Formula & Symmetry & System & experiment & Theory & Remark & Average volume per atom [Å3/atom] \\
\hline
spinel ZnAl$_{2}$S$_{4}$ & - & uniaxial [110] strain of -0.8% & unstrained ZnAl2S4 (Fd-3m): volume 17.88 Å³/atom (diffraction) & PET-OMat-S (machine-learned potential) & - & 18 \\
Ag$_{2}$CuSn & Pmm2 & - & - & PET-MAD-S 1.6 (machine-learned potential) & - & 17 \\
Pb$_{3}$ZrTi$_{2}$O$_{9}$ & Pmm2 & +0.5% biaxial strain parallel to (001) & - & PET-MAD-S 1.6 (machine-learned potential) & - & 14 \\
Sn$_{3}$TiS$_{4}$Se$_{4}$ & P3m1 & - & - & PBE+D3(BJ) & - & 23 \\
GeTi$_{3}$O$_{8}$ & C222 & - & - & PBEsol & - & 11 \\
Fe$_{9}$Pt$_{2}$Pd & P4/mmm & - & - & PBE & - & 13 \\
hexagonal delafossite ScCuO$_{2}$ & - & -0.8% biaxial strain parallel to (0001) & unstrained ScCuO2 (P63/mmc): volume 12.79 Å³/atom (250 K, diffraction) & rigid-ion Morse (force field) & - & 13 \\
PbCaTi$_{2}$O$_{6}$ & P4/mmm & - & - & LDA & - & 11 \\
BaCaTi2O6 & P4/mmm & P4/mmm order with 67% unlike pairs & - & MACE-MPA-0 (machine-learned potential) & - & 12 \\
CaH$_{2}$ & Fm$\bar{3}$m & - & CaH2 (Pnma): volume 12.25 Å³/atom (150 K, diffraction) & PBEsol & - & 13 \\
Ge & - & - & volume 22.63 Å³/atom (diffraction) & PBEsol & - & 23 \\
Pb2SnSe3 & P-3m1 & at 3 GPa & - & r2SCAN & - & 27 \\
Sn$_{5}$Ge$_{11}$ & P3m1 & under 1 GPa & - & r2SCAN & - & 26 \\
WReSe$_{4}$ & P2$_{1}$/m & under 6 GPa & - & PBE+D3(BJ) & - & 19 \\
La$_{2}$NCl$_{3}$ & Ibam & -0.5% biaxial strain parallel to (001) & - & PBEsol & - & 23 \\
luzonite-type Ga$_{3}$InN$_{4}$ & - & - & - & rSCAN & - & 13 \\
InBSb$_{2}$ & P$\bar{4}$m2 & +2% biaxial strain parallel to (001) & - & PET-OMAD-S (machine-learned potential) & - & 26 \\
GaAlNP & P3m1 & -2% biaxial strain parallel to (0001) & - & PET-OMat-S+D3(BJ) (machine-learned potential) & - & 15 \\
SnSi$_{2}$O$_{6}$ & C2 & uniaxial [001] strain of +2% & - & rigid-ion Morse (force field) & doubtful: it relaxed to a cell whose proportions differ from the given one's by over 8% & 15 \\
NbAl & Cmme & - & - & optB86b-vdW & doubtful: it relaxed to a cell whose proportions differ from the given one's by over 8% & 17 \\
Mg$_{2}$Cd$_{2}$SeTe$_{3}$ & Cm & - & - & PBEsol & - & 32 \\
LiBO$_{2}$ & P2$_{1}$/c & -0.5% biaxial strain parallel to (001) & unstrained LiBO2 (P21/c): volume 9.26 Å³/atom (diffraction) & r2SCAN & - & 9 \\
Nd2AlGaO6 & R-3 & +3% biaxial strain in the (0001) plane & - & PBEsol & - & 11 \\
rock-salt AgF & Fm$\bar{3}$m & uniaxial [001] strain of -2.4% & unstrained AgF (Fm-3m): volume 14.89 Å³/atom (diffraction) & PET-MAD-S 1.6 (machine-learned potential) & - & 15 \\